[PBEsol] NbKRb₂O₈ [I-42m] (remark: without LO-TO splitting): maximum zone-center phonon frequency (no LO-TO splitting) = 912 cm⁻¹
[PBE] cristobalite-type BPO4 [I-4] (remark: without LO-TO splitting): maximum zone-center phonon frequency (no LO-TO splitting) = 1090 cm⁻¹
[PBEsol] Ta₂SrPbO₆ [P4/mmm] (remark: without LO-TO splitting): maximum zone-center phonon frequency (no LO-TO splitting) = 672 cm⁻¹
[GFN1-xTB (tight binding)] In₇P₂As₅ [R3m] (remark: without LO-TO splitting): maximum zone-center phonon frequency (no LO-TO splitting) = 340 cm⁻¹
[LDA] ZnGeN₂ [R3m] (remark: without LO-TO splitting): maximum zone-center phonon frequency (no LO-TO splitting) = 787 cm⁻¹ [expt.: ZnGeN2 (Pna21): highest zone-centre phonon 785.9 cm⁻¹ (single crystal, polarized micro-Raman)]
[LDA] AlH₃ [R-3c], -2% [0001] uniaxial strain (remark: without LO-TO splitting): maximum zone-center phonon frequency (no LO-TO splitting) = 1893 cm⁻¹
[PET-OMat-S+D3(BJ) (machine-learned potential)] Cd₂PI [R3m], (0001) plane strained biaxially by +1.5% (remark: without LO-TO splitting): maximum zone-center phonon frequency (no LO-TO splitting) = 298 cm⁻¹
[PBEsol] BiScH6 [Fm-3m] (remark: without LO-TO splitting): maximum zone-center phonon frequency (no LO-TO splitting) = 1658 cm⁻¹
[PBEsol] Zn₂HgSeTe₂ [P3m1] (remark: without LO-TO splitting): maximum zone-center phonon frequency (no LO-TO splitting) = 192 cm⁻¹
[PET-MAD-S 1.6+D3(BJ) (machine-learned potential)] TaInS₂Se₂ [Pm], (100) plane strained biaxially by -0.5% (remark: without LO-TO splitting): maximum zone-center phonon frequency (no LO-TO splitting) = 336 cm⁻¹
[PBE+D3(BJ)] GaAlN₂ [P4/mmm], ε = +1% along [110], all other strain components zero (remark: without LO-TO splitting): maximum zone-center phonon frequency (no LO-TO splitting) = 645 cm⁻¹
[PBE] AlGaP₂ [P3m1], cell parameters taken from GaAlAs₂ (remark: without LO-TO splitting): maximum zone-center phonon frequency (no LO-TO splitting) = 364 cm⁻¹
[PBE] PtCs₂Cl₆ [Fm-3m] (remark: without LO-TO splitting): maximum zone-center phonon frequency (no LO-TO splitting) = 317 cm⁻¹ [expt.: highest zone-centre phonon 338.9 cm⁻¹ (low-temperature Raman)]
[PBEsol] CdMgBr₄, ultrathin sheet (remark: without LO-TO splitting): maximum zone-center phonon frequency (no LO-TO splitting) = 282 cm⁻¹
[GFN1-xTB (tight binding)] AlInPAs [R3m], [1-100]–[0001] shear strain: +4.5% (remark: without LO-TO splitting): maximum zone-center phonon frequency (no LO-TO splitting) = 382 cm⁻¹
[PBE+D3] NaCl-type LaSe (remark: without LO-TO splitting): maximum zone-center phonon frequency (no LO-TO splitting) = 183 cm⁻¹
[PBE] Ta2O5 [Cmmm], -1% uniaxial strain along [010] (remark: without LO-TO splitting): maximum zone-center phonon frequency (no LO-TO splitting) = 844 cm⁻¹
[PET-OMat-S (machine-learned potential)] MoS₂, ultrathin sheet, both in-plane lattice constants changed by -1.2% (remark: without LO-TO splitting): maximum zone-center phonon frequency (no LO-TO splitting) = 465 cm⁻¹
[PBE] NbVO₄ [Pmma] (remark: without LO-TO splitting): maximum zone-center phonon frequency (no LO-TO splitting) = 756 cm⁻¹
[SevenNet-l3i5 (machine-learned potential)] NiCoIrTa [Pmmm] (remark: without LO-TO splitting): maximum zone-center phonon frequency (no LO-TO splitting) = 227 cm⁻¹
[PET-OMAD-S (machine-learned potential)] InSbSe₃ [R3m] (remark: without LO-TO splitting): maximum zone-center phonon frequency (no LO-TO splitting) = 193 cm⁻¹
[PBEsol] Ge₃Si [P3m1] (remark: without LO-TO splitting): maximum zone-center phonon frequency (no LO-TO splitting) = 389 cm⁻¹
[PBE] tetragonal HfO₂, (001) plane strained biaxially by +0.75% (remark: without LO-TO splitting): maximum zone-center phonon frequency (no LO-TO splitting) = 642 cm⁻¹ [expt.: unstrained HfO2 (P21/c): highest zone-centre phonon 773 cm⁻¹ (Raman scattering)]
[GFN1-xTB (tight binding)] Al₃PAs₂ [Imm2], pressure: 3 GPa (remark: without LO-TO splitting): maximum zone-center phonon frequency (no LO-TO splitting) = 435 cm⁻¹